Simulation summary

Crystal; Symmetry; Case; Functional; Average volume per atom [Å³/atom]; expt.
rocksalt ZrN; #225; at 8 gigapascals; GGA-PBEsol; 11.5; ZrN (Fm-3m) at ambient pressure: volume = 11.99 Å³/atom (diffraction)
ordered In₀.₅Ga₀.₅N; #156; under biaxial strain of -3% in the (0001) plane; PET-MAD-S 1.6+D3(BJ) (machine-learned potential); 12.8; -
LiNbO2; P63/mmc; -; LDA; 9.1; volume = 9.66 Å³/atom (diffraction)
NaAs₃; #166; -; GGA-PBEsol; 33.1; -
IrRhAl₂; #123; -; GGA-PBE; 13.6; -
KTaO3; Pm-3m; -1.2% biaxial strain in the (001) plane; r²SCAN; 12.5; unstrained KTaO3 (Pm-3m): volume = 12.69 Å³/atom (298 K, diffraction)
TiHfCN; P3m1; -; r²SCAN; 11.0; -
AlBN₂; #6; -; rev-vdW-DF2; 9.6; -
ZB GaAs; -; under biaxial strain of +3% in the (111) plane; bond-order (force field); 23.7; unstrained GaAs (F-43m): volume = 22.59 Å³/atom (diffraction)
TiTaCN; P4/mmm; -; GGA-PBEsol; 10.2; -
γ-MoC; #187; -; GGA-PBEsol; 10.2; -
cubic ReO₃; #221; under biaxial strain of -1% in the (111) plane; SevenNet-0 (machine-learned potential); 13.5; unstrained ReO3 (Pm-3m): volume = 13.02 Å³/atom (diffraction)